Simulation summary

Calculations on the Al-Sn compound AlSn in P-6m2, no. 187 (-3% [0001] uniaxial strain) with DFT-LDA yield a minimum optical phonon frequency ω_min at the Γ point (imaginary modes negative) of 128.2 cm⁻¹.

With GGA-PBEsol, we obtain for ordered Mg₀.₅Zn₀.₅S in R3m, no. 160 a mean atomic volume of 21 A^3/atom.

With GGA-PBEsol, we obtain for CdZn2O3 in P63mc (+0.8% uniaxial strain along [0001]) a minimum optical phonon frequency ω_min at the Γ point (imaginary modes negative) of 29.00 cm⁻¹.

With GFN1-xTB (tight binding), we obtain for rhombohedral Bi2Se3 in R-3m (+1.6% biaxial strain in the (0001) plane, other dimensions held) (remark: without LO-TO splitting) a highest phonon wavenumber at q = 0 (without LO–TO splitting) of 204 cm⁻¹. In experiments on unstrained Bi2Se3 (R-3m), the highest zone-centre phonon is 177.7 cm⁻¹ (4 K, Raman scattering).

With GGA-PBEsol, we obtain for sodium yttrium iron oxide (NaY₂FeO₆) in R-3, no. 148 (remark: doubtful) a hole effective mass m_h* harmonically averaged over directions of 0.897 m_e.

Calculations on potassium manganese oxide (K₂Mn₂O₃) in P2₁/c, no. 14 ((100) in-plane biaxial strain of -0.75%) with PET-OMat-S (machine-learned potential) yield a mean atomic volume of 17 A^3/atom.

Calculations on KLuS2 in R-3m (at 0.5 GPa) with HSE06@PBE yield a theoretical electronic band gap of 3.4 eV. In experiments on KLuS2 (R-3m), the optical gap is 4.03 eV (at room temperature, by photoluminescence excitation, on Eu-doped single-crystalline platelets).

With EAM (force field), we obtain for the Ag-Co compound AgCo in P-6m2, no. 187 (remark: without LO-TO splitting) a highest phonon wavenumber at q = 0 (without LO–TO splitting) of 237 cm⁻¹.